At the r2SCAN+rVV10 level, orthorhombic PdGa₂S₄ (#65) (no spin) shows a V/N of 19 Å³/atom.

According to r2SCAN, orthorhombic Y₃Rh₂Ge (#63) has a V/N of 22 Å³/atom.

At the r2SCAN+rVV10 level, Sn2(S2)(P2S6)2 (I4/mmm) shows a V/N of 32 Å³/atom.

At the r2SCAN level, monoclinic Ba₂NiRuTe₆ (#3) shows a V/N of 32 Å³/atom.

At the r2SCAN level, cubic Sc₂RhSb (#225) shows a V/N of 19 Å³/atom.

According to optB86b-vdW, hexagonal KCuTe (#194) has a V/N of 28 Å³/atom. As measured, it has a volume of 28.57 Å³/atom (diffraction).

At the r2SCAN level, tetragonal Nb₃V₂Mn₇ (#123) shows a V/N of 15 Å³/atom.

At the r2SCAN level, rhombohedral Ti₄Co₆Rh₂In₃Ge (#166) shows a V/N of 14 Å³/atom.

At the r2SCAN level, orthorhombic Nb₃Pd₄C₃ (#57) shows a V/N of 13 Å³/atom.

At the r2SCAN level, monoclinic antimony dioxide (SbO₂) (#9) shows a V/N of 18 Å³/atom. In experiments on SbO2 (Pna21), the volume is 12.83 Å³/atom (diffraction).

According to PBEsol, Fe7Ga4Al4 (P-43m) has a V/N of 12 Å³/atom.

According to r2SCAN, Ba3Zn3N4 (P-1) has a V/N of 21 Å³/atom.

According to r2SCAN+rVV10, tetragonal MgCd₂TeSe₂ (#119) has a V/N of 30 Å³/atom.

According to r2SCAN, cubic Cu₃Be (#225) has a V/N of 11 Å³/atom.

At the r2SCAN+rVV10 level, Sb14B19N19Te14S7 (P3) shows a V/N of 20 Å³/atom.

At the r2SCAN level, tetragonal MgFeGa (#139) shows a V/N of 17 Å³/atom.